formula	space group	functional	remark	result	measured
TiF₄	No. 62	r²SCAN+rVV10//rev-vdW-DF2	not checked against measurements; has imaginary modes	formation energy -3.65 eV atom⁻¹	formation enthalpy -1649 kJ/mol (298 K, fluorine bomb calorimetry)
Nb4N3	I4/mmm	PBEsol on r²SCAN geometries	-	formation energy -1.17 eV atom⁻¹	-
MoOBr3	P21/c	r²SCAN+rVV10//rev-vdW-DF2	not checked against measurements; open d shells are described poorly without a U	formation energy (from solid Mo and O₂ gas and Br₂ gas) -1.27 eV atom⁻¹	-
gamma-ZrH	-	RPBE//rev-vdW-DF2	not checked against measurements	formation energy -0.37 eV atom⁻¹	-
HfCl₃	No. 193	optB88-vdW//rev-vdW-DF2	not checked against measurements; has imaginary modes; open d shells are described poorly without a U	formation energy -1.93 eV atom⁻¹	HfCl3 (phase not stated): formation enthalpy -195 kcal/mol (298 K)
CoSi	No. 198	PBEsol on rescaled r²SCAN geometries	-	formation energy -0.74 eV atom⁻¹	formation enthalpy -24 kcal/mol, or -0.52 eV/atom (FeSi type)
L10 PdZn	-	RPBE//rev-vdW-DF2	not checked against measurements; counts from a falsely ferromagnetic state of an element	formation energy -0.55 eV atom⁻¹	-
IrF₃	No. 167	RPBE//rev-vdW-DF2	not checked against measurements	formation energy -1.15 eV atom⁻¹	formation enthalpy -1013 kJ/mol for Ir2F6, or -1.312 eV/atom (0 K)
CoP	No. 62	RPBE//rev-vdW-DF2	not checked against measurements	formation energy (from solid Co and black phosphorus) -0.55 eV atom⁻¹	-
MoI₄	No. 36	rev-vdW-DF2	not checked against measurements; open d shells are described poorly without a U	formation energy (from solid Mo and I₂ gas) -0.48 eV atom⁻¹	-
rutile NiF2	P42/mnm	rev-vdW-DF2	not checked against measurements; open d shells are described poorly without a U	formation energy -1.77 eV atom⁻¹	formation enthalpy -657 kJ/mol (tetragonal, 298 K)
Zr₃O	No. 167	RPBE//rev-vdW-DF2	not checked against measurements	formation energy -1.29 eV atom⁻¹	-
Ta₃B₂	No. 127	RPBE//rev-vdW-DF2	not checked against measurements	formation energy -0.67 eV atom⁻¹	-
PtF₄	No. 43	RPBE//rev-vdW-DF2	not checked against measurements; has imaginary modes	formation energy -1.15 eV atom⁻¹	formation enthalpy -681.2 kJ/mol (at 298 K, by solution calorimetry)
Pt₅Al₃	No. 55	optB88-vdW//rev-vdW-DF2	-	formation energy -0.91 eV atom⁻¹	formation enthalpy -704 kJ/mol (quoted from the de Boer and Pretorius compilations)
β-Ta₂H	-	rev-vdW-DF2	not checked against measurements	formation energy -0.15 eV atom⁻¹	Ta2H (phase not stated): formation enthalpy -32.6 kJ/mol (single crystal, 298 K)
IrB	No. 63	r²SCAN+rVV10//rev-vdW-DF2	not checked against measurements	formation energy -0.23 eV atom⁻¹	-
B82-Zr2Al	P63/mmc	optB88-vdW//rev-vdW-DF2	-	formation energy -0.37 eV atom⁻¹	-
zinc-blende CoN	-	r²SCAN+rVV10//rev-vdW-DF2	not checked against measurements; has imaginary modes	formation energy 0.07 eV atom⁻¹	-
γ1-Cu₉Al₄	-	rev-vdW-DF2	-	formation energy -0.21 eV atom⁻¹	formation enthalpy -294 kJ/mol (298 K)
C14 TiZn₂	-	RPBE//rev-vdW-DF2	not checked against measurements	formation energy -0.19 eV atom⁻¹	-
Rh2Al5	P63/mmc	optB88-vdW//rev-vdW-DF2	-	formation energy -0.75 eV atom⁻¹	-
Sc2C3	I-43d	optB88-vdW//rev-vdW-DF2	not checked against measurements; has imaginary modes	formation energy -0.41 eV atom⁻¹	-
rock-salt TiC	-	rev-vdW-DF2	not checked against measurements	formation energy -0.93 eV atom⁻¹	formation enthalpy -183.4 kJ/mol (298 K)